Simulation summary

Ag2Te2Se (C2/m, monoclinic), (100) surface, 3.5 Å film
functional: mBEEF
calculated bandgap energy: 0.0 eV

Ni3AgAl4 (P4/mmm), neutral Al-on-Ag antisite, 32-atom cell, from the pure elements
functional: MACE-MPA-0 (machine-learned potential)
ΔEf: 0.3 eV

SrBiAs (Cmcm, orthorhombic)
functional: MACE-MPA-0 (machine-learned potential)
incompressibility: 34 GPa

beta-tungsten silicide, tungsten-site iridium (Ir_{W}), 1 in 9
functional: r2SCAN meta-GGA
length of lattice vector a: 4.589 Å
lattice parameter c: 6.611 Å
average distance from the dopant site to its 10 nearest neighbors: 2.630 Å
lattice volume change on a per-atom basis: 0.767 %

α-cristobalite germanium(IV) oxide, germanium-site selenium (Se_{Ge}), 1 in 8
functional: CAM-B3LYP
calculated largest energy gap near the Fermi level: 7.360 eV
calculated electronic gap between occupied and empty levels: 7.360 eV
lab value: undoped GeO2 (rutile, P42/mnm): band gap = 4.68 eV (10 K, optical absorption)

YSc4 (I4/m, tetragonal), (110) surface, 10.4 Å film
functional: WC
electronic density of states near the Fermi level (within about 0.2 eV): 2.126 states/eV per atom

Zr2Ge (I4/mcm)
functional: DFT (PBEsol)
remark: without LO-TO splitting
highest optical phonon frequency at Γ: 269 cm-1

Ni2AgSi (P4/mmm, tetragonal)
functional: HSE06 hybrid DFT
calculated bandgap energy: 0.0 eV

Ba2HfS2Se2 (I4/mmm)
functional: r2SCAN+rVV10
volume: 28 Å^3/atom

Hf2S3Se (P2_1/m, monoclinic), nanosheet, 1 layer
functional: HISS
EA: 4.9 eV

WTaAs3 (C2/m, monoclinic), (100) surface, 22.1 Å film
functional: r2SCAN+SOC
electronic density of states near the Fermi level (within about 0.2 eV): 0.434 states/eV per atom

Mg2RhNiSb2 (Ibam, orthorhombic), (010) surface, 12.4 Å film
functional: HISS
calculated bandgap energy: 0.0 eV

MoTe2 (molybdenum(IV) telluride) (P-6m2, hexagonal), nanosheet, 2 layers
functional: TASK
EA: 3.6 eV
lab value: MoTe2 (P63/mmc): electron affinity = 4.14 eV (film, 5.6 nm, UPS valence edge combined with the Tauc gap)

CsRbMgFeH6 (P3m1, trigonal)
functional: SG4
one-third of the trace of the high-frequency dielectric tensor: 3.723
direction-averaged n(0): 1.929

Np (Pnma), (001) surface, 8.3 Å film
functional: r2SCAN+SOC
work function: 2.9 eV

LaAu2Ag2 (I4/mmm, tetragonal), (100) surface, 6.0 Å film
functional: HISS
electronic density of states near the Fermi level (within about 0.2 eV): 0.386 states/eV per atom